Simulation summary

formula  space group  case  method  remark  result  experiment
monoclinic SiH$_2$Br$_2$  C2/c, #15  at 2 GPa  HISS  -  calculated smallest direct gap 6.597 eV; hole mass (harmonic mean over directions) 1.810 m_e  -
Ti4N5  C2/m  on the lattice of Zr4N5  HSE06  -  density of states within about 0.2 eV of the Fermi level 0.215 states/eV per atom  -
rhombohedral PbZn$_4$Te$_5$  R$\bar{3}$m, #166  at 2 GPa  r²SCAN  -  lattice constant a 4.095 Å; lattice constant c 50.88 Å; density 7.462 g/cm³; mean distance to the nearest neighbour 2.871 Å; shortest distance from Pb to its first shell of neighbours 3.150 Å; longest distance from Pb to its first shell of neighbours 3.150 Å  -
tetragonal RbMnSb  P4/nmm, #129  -  GW (G0W0@HSE06)  -  calculated band gap 1.59 eV  -
trigonal Hf$_6$NO  P$\bar{3}$, #147  -  r²SCAN  -  density of states within about 0.4 eV of the Fermi level 0.479 states/eV per atom; energy relative to the R-3 order 4.415 meV/atom  -
tetragonal Ti$_4$Ru$_5$Al  P4/mmm, #123  -  PBEsol  without LO-TO splitting  highest zone-center phonon frequency 390 cm-1  -
triclinic C$_4$H$_5$N$_3$O$_2$  P1, #1  at 4 GPa  HSE06+D3  -  calculated smallest direct gap 2.974 eV  -
tetragonal Ti$_4$CoAu  P4/mmm, #123  -  EAM (force field)  doubtful: it relaxed to a cell whose proportions differ from the given one's by over 8%  shear modulus (Hill average) 32.66 GPa; Young's modulus (Hill average) 89.61 GPa; elastic constant C11 154.4 GPa; elastic constant C12 78.31 GPa; elastic constant C13 113.0 GPa; elastic constant C33 138.3 GPa  -
tetragonal GdBi$_2$O$_4$Cl  P4/mmm, #123  -  r²SCAN  -  lowest optical phonon at the zone centre (negative if imaginary) 56.51 cm⁻¹  -
BeZnSi2As4  I-42m  -  MACE-MPA-0 (machine-learned potential)  -  bulk modulus 76 GPa  -
tetragonal ScCrO$_4$  I4$_1$/amd, #141  initialized in the I41/amd phase  PBEsol  -  net magnetic moment 0.16 μB/atom  -
tetragonal Fe$_5$GaPb$_2$  I4/mmm, #139  -  PBEsol+SOC  -  density of states within about 0.2 eV of the Fermi level 0.987 states/eV per atom; largest spin moment on one atom 2.506 μB; largest orbital moment on one atom, in size 0.085 μB  -
ScSb3Se4Te2  -  sheet, +3% uniaxial strain in its plane, at right angles to a shortest lattice vector  r²SCAN  -  hole mass (harmonic mean over directions) 0.578 m_e; energy relative to the unstrained cell 4.289 meV/atom; uniaxial stress, positive in tension 1.558 N/m  -
monoclinic CaIn$_2$SiO$_6$  Cc, #9  at 6 GPa  r²SCAN  -  mean electron effective mass 0.37 m_e  -
orthorhombic Rb$_3$AgH$_4$  Imm2, #44  -  PBEsol  -  volume 21.4 Å³/atom  -
orthorhombic Ru$_5$Co  Pmmm, #47  -  r²SCAN  doubtful: it includes the strain energy of another functional's geometry  formation energy 0.20 eV/atom  -
rhombohedral Ta$_3$Ru$_4$Zn  R$\bar{3}$m, #166  -  HISS  -  density of states within about 0.2 eV of the Fermi level 0.209 states/eV per atom  -
tetragonal TiNbBi  P4/nmm, #129  -  HSE06  -  formation energy -0.09 eV/atom  -
tetragonal ScBiS  P4/nmm, #129  -  optPBE-vdW  -  formation energy -0.99 eV/atom  -
tetragonal La$_5$Cd$_2$Sn  I4/mcm, #140  -  HSE06  -  calculated band gap 0.00 eV  -
monoclinic C$_6$H$_{10}$Br$_2$N$_2$Pt  P2$_1$/c, #14  at 4 GPa  r2SCAN+D3(BJ)  doubtful: the cell isn't fully relaxed  volume 9.5 Å³/atom  C6H10Br2N2Pt (P21/c) at ambient pressure: volume = 12.18 Å³/atom (190 K, diffraction)
trigonal Hf$_3$B$_2$N  P$\bar{3}$m1, #164  -  PBEsol  -  density of states within about 0.2 eV of the Fermi level 0.246 states/eV per atom  -
cubic Rb$_3$NiH$_6$  Fm$\bar{3}$m, #225  -  N12  -  formation energy 0.05 eV/atom  -
monoclinic PtMoSe$_4$  C2/m, #12  -  rev-vdW-DF2  doubtful: it includes the strain energy of another functional's geometry  formation energy -0.26 eV/atom  -
triclinic As$_2$S$_3$  P$\bar{1}$, #2  +2% biaxial (001) strain at constant perpendicular cell length  r2SCAN+D3(BJ)  doubtful  mean electron effective mass 0.86 m_e  -
orthorhombic VRuCoNi  Pmmm, #47  -  AM05  -  formation energy -0.17 eV/atom  -
orthorhombic Zr$_2$NiPd  Pmc2$_1$, #26  -  r²SCAN  -  formation energy -0.54 eV/atom  -
Ba2HfFeO6  Fm-3m  -  PBEsol  -  lowest optical phonon at the zone centre (negative if imaginary) 131.3 cm⁻¹  -
orthorhombic PdNiPtSi$_2$  Pmc2$_1$, #26  ε$_{biax}$ = +2.4% in the (100) plane  rev-vdW-DF2  -  density of states within about 0.2 eV of the Fermi level 0.210 states/eV per atom  -
orthorhombic CuPtNi$_2$Al$_2$  Amm2, #38  +0.8% uniaxial deformation along [001]  EAM (force field)  -  energy relative to the unstrained cell 0.179 meV/atom; uniaxial stress, positive in tension 0.559 GPa  -
Cr3Co  Pm-3n  +1.6% uniaxial strain along [001]  mBEEF  -  calculated band gap 0.00 eV  -
cubic CaNbO$_3$  Pm$\bar{3}$m, #221  in the CaVO$_3$ lattice  HSE06  -  density of states within about 0.2 eV of the Fermi level 0.163 states/eV per atom  -